hafnium molybdenum tin sulfide HfMoSn2S8 (C2/m), 2 GPa; HSE06; calculated band gap: 0.00 eV
YLaAl4 intermetallic (F-43m), lattice parameters set to YScAl4 values; r2SCAN; calculated band gap: 0.00 eV
Ca2AgAu intermetallic (Amm2); HSE06; calculated band gap: 0.00 eV
Ni2MoWGe4Si4 (C222), on the lattice of Ti2MoWGe4Si4; HSE06; calculated band gap: 0.00 eV
cobalt gallium germanide Co4Ga3Ge (P4/mmm); r2SCAN; calculated band gap: 0.00 eV
barium lead oxide Ba4PbO5 (I4), under biaxial strain of +3% in the (001) plane; GW (G0W0 from HSE06); calculated band gap: 3.88 eV
Sr2Ag (Pnnm), at 2 GPa; r2SCAN; calculated band gap: 0.00 eV
Mg3ZnSe4 (I-42m); DSH; calculated band gap: 4.06 eV
Ni3Pd intermetallic (I4/mmm); PBEsol; calculated band gap: 0.00 eV
HfZrPd3Ag (Imm2); LDA; calculated band gap: 0.00 eV
RbNa2Sc3S6 (Cm), on the lattice of RbNa2Sc3Se6; HSE06 (remark: doubtful: a control may not isolate what it is meant to, or may not be quite as described); calculated band gap: 3.18 eV
aluminum gallium telluride AlGaTe5 (I-4); HSE06; calculated band gap: 1.83 eV
TiMnPb intermetallic (P63/mmc); MS-PBEl (remark: doubtful); calculated band gap: 0.00 eV
Y3Co2Ga (P4/mmm), on the lattice of Sc3Co2Ga; LDA; calculated band gap: 0.00 eV
K2MgSiS4 (I-42m); DD-r²SCANH; calculated band gap: 5.91 eV
Zr2RuIn intermetallic (P4/mmm), 8 GPa; HSE06; calculated band gap: 0.00 eV
SrHfO3 (strontium hafnium oxide) (R-3c); PBEsol; calculated band gap: 4.07 eV; vs expt.: SrHfO3 (cubic perovskite, Pm-3m): band gap = 6.1 eV
L12 Ni3Sn (Pm-3m), under biaxial strain of +1.5% in the (001) plane; HSE12; calculated band gap: 0.00 eV; vs expt.: unstrained Ni3Sn (P63/mmc): band gap = 0 eV (metallic, no gap)
hafnium titanium oxide Hf3TiO8 (C2/m), (001) biaxial strain, ε_∥ = -2.4%, ε_⊥ = 0; RS-DDH; calculated band gap: 4.76 eV
Bi2O2Se (bismuth oxyselenide) (I4/mmm); WC; calculated band gap: 0.37 eV
MgZrN2 (R-3m); vdW-DF-C09; calculated band gap: 1.01 eV
cadmium tin sulfide CdSn3S4 (P4/mmm); HSE06; calculated band gap: 0.00 eV
HfZrCo2As2 (P-4m2), on the lattice of HfZrIr2As2; revPBE0; calculated band gap: 2.12 eV
cristobalite-type germanium(IV) oxide (P41212), +1.5% [100] uniaxial strain; HSE06; calculated band gap: 5.53 eV; vs expt.: unstrained GeO2 (rutile, P42/mnm): band gap = 4.68 eV
potassium sodium phosphide KNa2P (Pmmn); HSE06; calculated band gap: 0.86 eV
sodium lanthanum tantalum oxide NaLa2TaO6 (P21/c), (010) biaxial strain, ε_∥ = -2.4%, ε_⊥ = 0; HSE06; calculated band gap: 5.69 eV
strontium calcium platinum germanide SrCaPt2Ge6 (Amm2), lattice parameters set to BaSrPt2Ge6 values; PBEsol; calculated band gap: 0.00 eV
gallium selenide GaSe2 (P-1); DD-r²SCANH; calculated band gap: 1.63 eV
RuRhSn4 intermetallic (I422); r2SCAN; calculated band gap: 0.00 eV
LaCoO3 (lanthanum cobaltate) (Imma); r2SCAN; calculated band gap: 0.47 eV; vs expt.: LaCoO3 (R-3c): band gap = 0.3 eV
Au3Sn intermetallic (Pmmn); r2SCAN; calculated band gap: 0.00 eV
Al4AsSb3 (P3m1), +1.5% [0001] uniaxial strain; mBJ; calculated band gap: 0.91 eV